MoOBr3 (P2_1/c); RPBE//rev-vdW-DF2 (remark: open d shells are described poorly without a U; only collinear orders in a small cell were searched); net magnetic moment per f.u.: 0.00 μ_B; maximum on-site magnetic moment: 0.75 μ_B
CdCl2-type CoCl2; RPBE//rev-vdW-DF2 (remark: open d shells are described poorly without a U; only collinear orders in a small cell were searched); net magnetic moment per f.u.: 0.00 μ_B; maximum on-site magnetic moment: 2.53 μ_B [experiment: ordered moment 3.1 μB (rhombohedral, for Co, neutron diffraction)]
CoBr2 (P-3m1); RPBE//rev-vdW-DF2 (remark: open d shells are described poorly without a U; only collinear orders in a small cell were searched); net magnetic moment per f.u.: 3 μ_B; maximum on-site magnetic moment: 2.49 μ_B [experiment: ordered moment 2.8 μB (for Co, neutron diffraction)]
VO3 (C2/m); r2SCAN+rVV10//rev-vdW-DF2 (remark: has imaginary modes; open d shells are described poorly without a U; only collinear orders in a small cell were searched); net magnetic moment per f.u.: 0.50 μ_B; maximum on-site magnetic moment: 0.99 μ_B
Co3Si (P6_3/mmc); r2SCAN+rVV10//rev-vdW-DF2 (remark: only collinear orders in a small cell were searched); net magnetic moment per f.u.: 3.88 μ_B; maximum on-site magnetic moment: 1.33 μ_B
CdCl2-type NiI2 (R-3m); rev-vdW-DF2 (remark: open d shells are described poorly without a U; only collinear orders in a small cell were searched); net magnetic moment per f.u.: 0.00 μ_B; maximum on-site magnetic moment: 1.20 μ_B [experiment: ordered moment 1.6 μB (for Ni, 4.2 K, neutron diffraction)]
HfBr3 (P6_3/mcm); r2SCAN+rVV10//rev-vdW-DF2 (remark: has imaginary modes; open d shells are described poorly without a U; only collinear orders in a small cell were searched); net magnetic moment per f.u.: 0.15 μ_B; maximum on-site magnetic moment: 0.12 μ_B
VF3 (R-3c); optB88-vdW//rev-vdW-DF2 (remark: open d shells are described poorly without a U; only collinear orders in a small cell were searched); net magnetic moment per f.u.: 2 μ_B; maximum on-site magnetic moment: 1.84 μ_B